Calculations on LiCo2O3 (P-3m1) with r²SCAN+U+rVV10 yield an enthalpy of formation of -1.41 eV per atom. With r²SCAN, we obtain for Ca3HgTl intermetallic (I4mm, tetragonal) a total magnetic moment per atom of 0.00 Bohr magnetons per atom. Calculations on the scandium americium oxide Sc6AmO12 (R-3, rhombohedral) with r²SCAN yield a cell volume per atom of 11.8 Å³/atom. With r²SCAN, we obtain for the lanthanum rhodium silicide La3Rh2Si3 (Cmcm, orthorhombic) a cell volume per atom of 22.4 Å³/atom. With the RPA on formation and cohesion (on PBEsol's orbitals), we obtain for RhSbO4 (P-421m, tetragonal) a formation energy in the random phase approximation of -1.21 eV per atom and an atomisation energy per atom within the random phase approximation (RPA) of 4.16 eV per atom. With r²SCAN+rVV10, we obtain for the silver zinc iodide Ag2ZnI4 (I-4, tetragonal) a total magnetic moment per atom of 0.00 Bohr magnetons per atom. Calculations on ordered Zr0.5Ti0.5Co (Fm-3m, cubic) (spin-unpolarized) with r²SCAN yield a density of 7.43 g/cm3, a cohesive energy of 5.10 eV per atom and a N(E_F) of 1.30 per eV per atom. With r²SCAN+rVV10, we obtain for the thallium nickel chloride TlNiCl3 (R-3m, rhombohedral) a total magnetic moment per atom of 0.00 Bohr magnetons per atom. With r²SCAN, we obtain for the iron gallium germanide Fe3GaGe2 (P6/mmm, hexagonal) a cell volume per atom of 14.6 Å³/atom. Experimentally, CuTaO3 (R-3c) has a band gap of 2.23 eV (powder, diffuse reflectance). Calculations on the copper tantalum oxide CuTaO3 (C2/m, monoclinic) with r²SCAN yield a theoretical band gap of 1.69 eV. Calculations on LiVSi2O6 clinopyroxene (C2/c, monoclinic) with r²SCAN+U yield a FM stabilisation energy with both spin configurations on a common structure of -19.6 meV per magnetic atom, a Δ(E_↑↓ − E_↑↑) per 1% increase in cell volume of 2.84 meV per magnetic atom, a volume change on going from antiparallel to parallel spin order of 0.33 %, a ferromagnetic moment size normalised to that in the antiparallel configuration of 1.01, an absolute value of the change in E(↑↓) − E(↑↑) for a volume expansion of 1% of 2.84 meV per magnetic atom and an abs(ΔV/V) required for degeneracy of the parallel and antiparallel spin configurations of 5.5 %. Calculations on the sodium cobalt ruthenium oxide NaCo3Ru4O12 (Im-3, cubic) (double counting: fixed, kelvin: 600) with PBEsol+DMFT at 600 K with a fixed double counting yield a magnetic-ion contribution to the states at the poorer edge of the DMFT gap (0 if there is no gap or a wide band sets it) of 0.0 %. With r²SCAN, we obtain for the tungsten rhenium carbide WRe2C (P-6m2, hexagonal) a rigidity modulus of 152.5 GPa and a Young's modulus of 403 GPa. Calculations on Li5GaSe4 (I-42m) with a learned potential, harmonic, on a structure that the potential relaxed and DFT didn't yield a lowest Γ-point optical phonon frequency from a machine-learned potential (negative if imaginary) of 96 cm^-1, a highest Γ-point phonon frequency without LO-TO splitting (machine-learning potential) of 442 cm^-1, a lowest phonon frequency at cell-doubling wavevectors from a machine-learning potential (negative if imaginary) of 41 cm^-1, a largest imaginary phonon frequency from a machine-learning potential (given as negative, 0 if none) of 0 cm^-1, a maximum phonon frequency (machine-learning potential) of 444 cm^-1 and an average phonon frequency from a machine-learning interatomic potential of 234 cm^-1. Calculations on Cs3Cr2F12 (R3m) with GGA-PBEsol yield a theoretical band gap of 0.00 eV. Calculations on Ba3W2O6N2 (R-3m, rhombohedral) with r²SCAN yield a total magnetic moment per atom of 0.00 Bohr magnetons per atom. Calculations on RhTeCl (C2/m) (element: Rh) with PBEsol+U+V yield an average Hubbard interaction ⟨U⟩ by the linear-response (LR) method of 6.00 eV, an average intersite interaction V with the ligands from linear-response theory of 0.50 eV and a d-orbital contribution to the valence band maximum from PBEsol+U+V of 34 %. With r²SCAN, we obtain for Ba6NiZnSn intermetallic (Immm, orthorhombic) a total magnetic moment per atom of 0.08 Bohr magnetons per atom. With GGA-PBE, we obtain for ZrPdSb (Pnma) a density of 8.85 g/cm3, a signed distance to the hull of all other phases (positive above) of -12 meV atom⁻¹, a cohesive energy of 4.94 eV per atom and a N(E_F) of 0.47 per eV per atom. As measured, CdGeP2 (I-42d) has a band gap of 1.8 eV. With HSE, we obtain for CdGeP2 chalcopyrite a theoretical direct band gap of 1.75 eV. With r²SCAN+rVV10, we obtain for GeH4 (I213, cubic) a cell volume per atom of 9.3 Å³/atom. With HSE06, of the electrons alone, at long wavelengths, we obtain for LiBO2 (Pna21, orthorhombic) a refractive index of 1.661 and a birefringence Δn of 0.011. Calculations on the uranium manganese phosphide UMn2P2 (Pnma, orthorhombic) with r²SCAN yield a density of 7.82 g/cm3, a signed distance to the hull of all other phases (positive above) of 64 meV atom⁻¹, a cohesive energy of 4.54 eV per atom and a N(E_F) of 0.45 per eV per atom. With r²SCAN+U, we obtain for the barium cobalt oxide Ba11Co4O20 (P422, tetragonal) (remark: the magnetic order is undecided) a maximum on-site magnetic moment of 2.95 Bohr magnetons, a magnetisation μ_0M of 0.04 T, a magnitude of the spin polarisation P at the Fermi energy of 100 % and an energy advantage of parallel spin alignment over the best alternative arrangement of -1 meV per magnetic atom. Measurements on NaMnO2 (C2/m) find an ordered moment of 2.92 μB (for Mn). With r²SCAN+U+rVV10, we obtain for the sodium manganese oxide NaMnO2 (I41/amd, tetragonal) a maximum on-site magnetic moment of 3.35 Bohr magnetons, a magnetisation μ_0M of 0.00 T and an energy advantage of parallel spin alignment over the best alternative arrangement of -47 meV per magnetic atom. As measured, LaMg3 (Fm-3m) has a band gap of 0 eV (a metal, no gap). Calculations on LaMg3 intermetallic (Pm-3m, cubic) with r²SCAN yield a theoretical band gap of 0.00 eV. With r²SCAN, we obtain for the cobalt nickel germanide CoNiGe (P63/mmc, hexagonal) (spin-unpolarized) an enthalpy of formation of -0.04 eV per atom. In experiments on KInTe2 (I4/mcm), the volume is 33.78 Å³/atom (296 K, diffraction). Calculations on the potassium indium telluride KInTe2 (I-42d, tetragonal) with r²SCAN yield a cell volume per atom of 40.7 Å³/atom. Calculations on the scandium cobalt silicide ScCoSi (Pnma, orthorhombic) with r²SCAN yield a rigidity modulus of 89.9 GPa. In the lab, Hf5Si3 (P63/mcm) shows a formation enthalpy of -559 kJ/mol (298 K). Calculations on Hf5Si3 (P63/mcm) (compare: mixture) with RPBE yield a RPBE equilibrium volume of 18.94 Å³/atom and an E_form (GGA-RPBE) of -0.714 eV per atom. Calculations on (H3O)2LiAl3F12 (R-3m) with r²SCAN+rVV10 yield a cell volume per atom of 9.8 Å³/atom. With HSE06, on r²SCAN's cells, we obtain for the sodium lithium gold oxide Na4LiAu3O4 (Pmn21, orthorhombic) a derivative of the HSE06 energy gap with respect to ln V of 2.81 eV and a dE_g/dP (HSE06) of -57.6 meV per GPa.